Simulation summary

CdGa2O4 (I-4, no. 82)
functional: DFT-PBEsol
calculated E_gap: 1.8 eV
measured: CdGa2O4 (Fd-3m): band gap 3.5 eV (powder, diffuse reflectance)

AlC3Ta2 (Cmcm, no. 63), with the lattice vectors of HfTa2C3
functional: DFT-PBE
calculated E_gap: 0.0 eV

2H-CuInO2 (P63/mmc, no. 194), biaxial ε∥ = -3%, (0001) plane
functional: HSEsol
calculated E_gap: 1.7 eV

LaTaP2Br2 (R-3m), on the lattice of LaTaP2Cl2
functional: DFT-PBE
calculated E_gap: 0.0 eV

Cu2HfSc (P4/mmm, no. 123), uniaxial strain ∥ [100]: -0.5%
functional: AM05
calculated E_gap: 0.0 eV

Na2NiO2 (P21/m, no. 11)
functional: DFT-PBEsol
calculated E_gap: 0.5 eV

HgNSe3 (C2/m, no. 12)
functional: DFT (LDA)
calculated E_gap: 0.0 eV

GaAlAs2 (P3m1), +2% biaxial strain in the (0001) plane
functional: AM05
calculated E_gap: 0.5 eV

Al2NaZn2 (I4/mmm, no. 139)
functional: DFT-PBEsol
calculated E_gap: 0.0 eV

Ge2Sb2Se5 (Cm, no. 8), +1.6% biaxial strain in (010), no Poisson relaxation
functional: DFT-r2SCAN
calculated E_gap: 0.2 eV

CaH2O2, 2D form
functional: DFT-HSE06
calculated E_gap: 5.1 eV

Al2NP (Cm, no. 8), with the lattice vectors of Ga2NP
functional: DFT-HSE06
calculated E_gap: 1.0 eV

SnC3O8 (C2), on the lattice of GeC3O8
functional: mBJ
calculated E_gap: 5.1 eV

Al2FeLa3O9 (P4/mmm, no. 123), biaxial ε∥ = -1%, (110) plane
functional: DFT-PBEsol
calculated E_gap: 0.0 eV

SbScSeTe2, 2D form
functional: HSEsol
calculated E_gap: 1.3 eV

B2NSb (P3m1)
functional: HSEsol
calculated E_gap: 0.0 eV

C2Cr6GeZn (P4/mmm, no. 123)
functional: DFT-PBE
calculated E_gap: 0.0 eV

AlN4ScY2 (R-3m, no. 166), biaxial ε∥ = +0.5%, (10-10) plane
functional: DFT-HSE06
calculated E_gap: 1.3 eV

Ga2InO6Sc (P-3m1, no. 164), biaxial ε∥ = -1%, (0001) plane
functional: DFT-HSE06
calculated E_gap: 3.9 eV

LaBiAl2O6 (P4/nbm)
functional: DFT-PBEsol
calculated E_gap: 2.9 eV

YGaAl6O12 (P1), on the lattice of YInAl6O12
functional: RPBE
calculated E_gap: 3.5 eV

ordered Hf0.5Zr0.5O2 (Pmmm, no. 47)
functional: DFT (LDA)
calculated E_gap: 3.4 eV

Al3GaP2Sb2 (P-4m2, no. 115), biaxial ε∥ = +3%, (001) plane
functional: PBE0
calculated E_gap: 2.1 eV

AlO6Sc2Y (P-6m2, no. 187)
functional: rSCAN
calculated E_gap: 4.0 eV